PET-OMat-S (machine-learned potential) gives ramsdellite TiO₂ (-2.4% uniaxial strain along [001]) a mean atomic volume of 11.6 Å³/atom. When unstrained TiO2 (Pnma) is measured, the volume is 11.43 Å³/atom (diffraction). MACE-MPA-0 (machine-learned potential) predicts that ordered Pb₂SnSe₂.₅Te₀.₅ (P3m1) (at 8 GPa) has a mean atomic volume of 26.5 Å³/atom. DFT-LDA predicts that AlNiCoSi₂ (Cm) (remark: doubtful: it includes the strain energy of another functional's geometry) has a total-energy difference E − E(ordered P2/c) of 4.232 meV atom⁻¹. r2SCAN+SOC gives PbPt₂Ge₂ (P6₃/mmc) an electronic density of states near the Fermi level (within about 0.2 eV) of 0.347 states/eV per atom. GW (G₀W₀@HSE06) predicts that HfCdSi₂O₇ (C2) has an onset of the high-absorption region (α ≥ 10/μm) of 7.728 eV, a R(589 nm) of 6.698 %, a refractive index at 589 nm of 1.698, an extinction coefficient κ (λ = 589 nm) of 0.000, a refractive index at 193 nm of 1.910 and an extinction coefficient κ (λ = 193 nm) of 0.000. r2SCANh predicts that GaSb2Se (C2/m) (started as C2/m) has a calculated VBM–CBM gap of 0.71 eV. revTPSS gives PbGeAs2O8 (C2/m) a me* of 0.48 mₑ. GGA-PBEsol gives BaSbH (P1) (+3% biaxial strain in the (010) plane) an average in-plane stress (tensile positive) of 1.257 GPa. HSE06 hybrid DFT predicts that rorisite (CaFCl) (P4/nmm) (+2.4% biaxial strain in the (001) plane) has an a-axis lattice constant of 3.977 Å, a c lattice constant of 6.682 Å, a density ρ of 2.971 g/cm3, a mean nearest-neighbour (NN) spacing of 2.583 Å, a shortest Cl nearest-neighbour distance of 3.005 Å and a first-shell Cl bond distance (max.) of 3.403 Å. As measured, unstrained CaFCl (PbFCl type, P4/nmm) has a = 3.894, c = 6.818 Å (single crystal, X-ray diffraction). r2SCAN+rVV10 predicts that MoTi₂Se₂Te₄ (P3m1) has an electronic density of states near the Fermi level (within about 0.2 eV) of 0.434 states/eV per atom. r2SCAN meta-GGA gives Be₃Cd₂S₃Se₂ (Imm2) (remark: doubtful) a directionally averaged hole effective mass (harmonic mean) of 0.472 mₑ. PET-OMat-S (machine-learned potential) gives SnInCu₂ (Pmc2₁) a θD from the mean sound velocity of 214.0 K.